DFT results

With HSE06, we obtain for RhAgCdSi (F4̄3m) a calculated energy band gap of 0.00 eV.
With r2SCAN, of the electrons alone, at long wavelengths, we obtain for Zr₂O₃(TeO₃) (P2₁) an optical anisotropy Δn of 0.068 and a n of 2.230.
In the lab, BaHf(BO3)2 (R3c) shows a volume of 13.00 Å³/atom (295 K, diffraction). Calculations on BaHf(BO3)2 (R-3) with r2SCAN+rVV10 yield an average volume per atom of 12.8 Å3/atom.
Calculations on CaSeO3 (P21/c) with r2SCANh yield a calculated minimum direct band gap of 5.92 eV, a volumetric mass density of 3.94 g cm⁻³ and an energy relative to competing phases of -88 meV atom⁻¹.